DFT results

Calculations on Ir with PBE yield a density of states within about 0.2 eV of the Fermi energy of 0.962 states/eV per atom, an avg. Fermi velocity v_F of 7.588 10⁵ m/s, an arithmetic mean of the Voigt and Reuss shear moduli of 224.2 GPa, a VRH-averaged elastic modulus E of 554.0 GPa, a stiffness matrix element C11 of 589.5 GPa and a stiffness matrix element C12 of 228.7 GPa. When it is measured, the shear modulus is 209 GPa (fcc), the Young's modulus is 524 GPa (fcc), the C11 is 580 GPa (fcc, 298 K) and the C12 is 242 GPa (single crystal, 300 K). With PBEsol, we obtain for Cs2SnPbI6 [P4/m] a CBM effective mass of 0.13 m_0. Calculations on Pb2SiGeN4 [P3m1] (+2% biaxial strain in the (0001) plane) with PBE+D3(BJ) yield a cell length a of 3.245 Å, a length of lattice vector c of 14.32 Å, a mass per unit volume of 7.261 g cm⁻³, a ⟨d_NN⟩ of 1.946 Å, a shortest Pb–X distance (X in the first shell) of 2.271 Å and a distance from lead to the furthest atom in its first coordination sphere of 2.275 Å. Calculations on Pt2Pd2GeSi3 [Pm] with vdW-DF-cx yield a density of states within about 0.2 eV of the Fermi energy of 0.268 states/eV per atom. With PBEsol, we obtain for Gd2O2Se [P-3m1, trigonal] an atomic volume of 17.5 A^3/atom. Experiment gives Gd2O2Se (P-3m1) a volume of 17.81 Å³/atom (diffraction). With PBE, we obtain for PbAl2O4 [Ama2] a calculated E_gap of 3.96 eV. With PBEsol, we obtain for PtAgCuAl [Pmmm, orthorhombic] (pressurized to 9 GPa) an atomic volume of 13.5 A^3/atom. Calculations on alpha-AlF3 [R-3c, rhombohedral] with r2SCAN yield a lowest zone-centre optic mode frequency (negative when imaginary) of 119.4 cm^-1, an average high-frequency dielectric constant of 1.929, a n_∞ (orientational average) of 1.389 and a double refraction (n_e − n_o) of 0.001. In experiments on it, the refractive index is 1.38 (at 589 nm). With r2SCAN, we obtain for ordered Ta0.75Nb0.25C [P-6m2, hexagonal] (remark: doubtful) a density of states within about 0.2 eV of the Fermi energy of 0.448 states/eV per atom. With MACE-MPA-0+D3(BJ) (machine-learned potential), we obtain for BiSb3Pb4O14 [R-3m] a stiffness matrix element C44 of 61.91 GPa, a Poisson's ratio (Voigt–Reuss–Hill average) of 0.309, a longitudinal sound velocity v_l (polycrystalline) of 4.943 km/s, a transverse wave speed c_T in a polycrystalline solid of 2.600 km/s and a Debye temperature from elastic constants of 354.9 K. Calculations on Ge2CO2 [I-4m2, tetragonal] (-3% biaxial strain in (001), no Poisson relaxation) with PBE+D3(BJ) yield a lowest zone-centre optic mode frequency (negative when imaginary) of 169.0 cm^-1, an average high-frequency dielectric constant of 4.922 and a n_∞ (orientational average) of 2.219. Calculations on ordered MgS0.5Te0.5 [P3m1, trigonal] ((0001) in-plane biaxial strain of +1%) with GLLB-SC yield a calculated E_gap of 3.60 eV. Calculations on rock-salt MgSe [Fm-3m] with r2SCAN yield an atomic volume of 20.4 A^3/atom. Calculations on Cd2SeTe [R3m] (+2% biaxial strain in the (0001) plane) with PBEsol yield an energy relative to the unstrained structure of 5.402 meV atom⁻¹ and an avg. in-plane stress (+ = tension) of 1.488 GPa. With GW (G₀W₀@PBE), we obtain for AlBN2 [P-6m2] a calculated E_gap of 4.21 eV. Calculations on Ge3Si3N8 [C2] (+2.25% biaxial strain in the (010) plane) with HSE06@PBE yield a calculated E_gap of 3.81 eV. With PBEsol, we obtain for Co5Al2Cu [P3m1, trigonal] a density of states within about 0.2 eV of the Fermi energy of 0.820 states/eV per atom, a spin polarisation of the electronic states near the Fermi level of -41.40 % and a maximum local spin moment of 1.677 Bohr magnetons. Calculations on ordered HgS0.25Se0.75 [Pm, monoclinic] with PET-MAD-S 1.6+D3(BJ) (machine-learned potential) yield a ΔH_f of -0.25 eV/atom. Calculations on LiCl [P63mc, hexagonal] with r2SCAN yield a ΔH_f of -2.06 eV/atom. As measured, LiCl (cubic, Fm-3m) has a formation enthalpy of -408.4 kJ/mol (298 K). Calculations on In2ZrN2S2 [P-6m2, hexagonal] with PET-OMAD-S (machine-learned potential) yield an atomic volume of 17.5 A^3/atom. Calculations on NiCo5Pd2 [P3m1, trigonal] with LDA yield a cell length a of 2.534 Å, a length of lattice vector c of 16.17 Å, a mass per unit volume of 10.46 g cm⁻³, a ⟨d_NN⟩ of 2.426 Å, a shortest Co–X distance (X in the first shell) of 2.379 Å and a distance from cobalt to the furthest atom in its first coordination sphere of 2.582 Å. With PBE+D3(BJ), we obtain for K4AgAuBi2 [C2/m, monoclinic] ((100) in-plane biaxial strain of +1%) an atomic volume of 34.6 A^3/atom. Calculations on cubic CsPbCl3 [Pm-3m, cubic] with PBE+D3 yield a calculated minimum direct band gap of 2.084 eV. Calculations on ordered MgS0.5Se0.5 [P-4m2, tetragonal] (+1.6% strain applied along the [001] axis) with PBE+D3(BJ) yield an atomic volume of 24.0 A^3/atom. With r2SCAN+D3(BJ), we obtain for ordered WS1.5Se0.5 [P3m1, trigonal] an atomic volume of 18.6 A^3/atom. With r2SCAN, we obtain for Pb5HgS3Te3 [P3m1, trigonal] an atomic volume of 38.2 A^3/atom. Calculations on CsCaH3 [Pm-3m] (+1% biaxial strain in the (111) plane) with r2SCAN+D4 yield a total (electronic + ionic) dielectric constant of 8.3. With PBE, we obtain for LiAlCr4S8 [F-43m, cubic] a ΔH_f of -0.87 eV/atom. With LDA, we obtain for MnPtAgPb [F-43m, cubic] a density of states within about 0.2 eV of the Fermi energy of 0.424 states/eV per atom, an avg. Fermi velocity v_F of 5.547 10⁵ m/s, a spin polarisation of the electronic states near the Fermi level of -17.79 % and a maximum local spin moment of 3.708 Bohr magnetons. Calculations on cubic SrTiO3 ((111) in-plane biaxial strain of -1.5%) with PBE yield a calculated E_gap of 1.75 eV. When unstrained SrTiO3 (Pm-3m) is measured, the band gap is 3.2 eV (298 K). With LDA, we obtain for In3Ga2Al2P7 [R3m, rhombohedral] ((10-10) in-plane biaxial strain of +1.2%) a strain perpendicular to the (10-10) plane of -0.840 %. Calculations on MnI2O6 [P21, monoclinic] with PBE+U yield a ΔH_f of -1.17 eV/atom. When MnI2O6 (phase not stated) is measured, the formation enthalpy is -161.3 kcal/mol (298 K, solubility versus temperature).